DFT results

1. monoclinic tungsten dioxide (P21/c, No. 14): r²SCAN+D3 magnetization M 0.00 μ_B/atom
2. hexagonal Sc5Sn3 (P63/mcm, No. 193): vdW-DF-cx cell length a 8.360 Å, cell parameter along the c axis 6.015 Å [measured: a = 8.35, c = 6.055 Å (diffraction)]
3. rhombohedral Na2Ta4O11 (R-3c, No. 167): HSEsol calculated band gap 5.07 eV [measured: band gap = 4.1 eV (powder, UV-vis diffuse reflectance)]
4. monoclinic Pb2VO2(SeO3)2Cl (P21, No. 4): DFT-LDA cell length a 8.158 Å, b 5.209 Å, cell parameter along the c axis 10.421 Å, ∠(a, c) 111.35 ° [measured: a = 8.333, b = 5.317, c = 10.71 Å (single crystal, 293 K, single-crystal X-ray diffraction, on the paper's own axes)]
5. PdSn2 (I41/acd): GGA-PBEsol ΔHf -0.43 eV per atom [measured: formation enthalpy = -0.518 eV per atom (at 300 K, by direct drop calorimetry)]
6. zinc blende mercury selenide (F-43m, No. 216): r²SCAN0 ΔHf -0.35 eV per atom [measured: formation enthalpy = -10.4 kcal/mol, or -0.225 eV/atom (298 K)]
7. L12 FePd3 (Pm-3m): r²SCAN+D4 magnetization M 1.11 μ_B/atom [measured: saturation moment per atom = 1.09 μB (Cu3Au type, 0 K, ordered state)]
8. cubic sodium tungstate: revTPSS V/N 13.8 Å³ per atom [measured: volume = 13.59 Å³/atom (298 K, diffraction)]
9. β-strontium cyanamide (R-3m, No. 166): revPBE+D3 ΔHf -0.87 eV per atom [measured: SrCN2 (phase not stated): formation enthalpy = -72.5 kcal/mol (298 K)]
10. rutile-type cobalt(II) fluoride: GGA-PBEsol Co spin magnetic moment ms 2.50 Bohr magnetons [measured: ordered moment = 2.57 μB (rutile, powder, for Co, neutron diffraction)]
11. wolframite-type manganese molybdate: revPBE cell length a 4.802 Å, b 5.886 Å, cell parameter along the c axis 4.992 Å, ∠(a, c) 90.80 °
12. tetragonal Cs2Ag2TiS4 (P42/mcm, No. 132): revPBE+D3 V/N 27.0 Å³ per atom [measured: volume = 27.35 Å³/atom (153 K, diffraction)]
13. YbP (Fm-3m): optB86b-vdW G_iso 41.9 GPa, Young's modulus of a randomly oriented polycrystal 105 GPa, isotropic Poisson's ratio 0.255, single-crystal elastic constant C11 183 GPa, single-crystal elastic constant C12 15.7 GPa, single-crystal elastic constant C13 15.7 GPa [measured: C11 = 270.3 GPa (NaCl structure, single crystal, Brillouin scattering), C12 = 150.4 GPa (NaCl structure, single crystal, Brillouin scattering)]
14. orthorhombic GdPd (Cmcm, No. 63): LAK magnetization M 3.81 μ_B/atom
15. CuSiO3·H2O dioptase: SCAN Cu spin magnetic moment ms 0.73 Bohr magnetons
16. half-Heusler MnIrSn: SCAN Mn spin magnetic moment ms 3.87 Bohr magnetons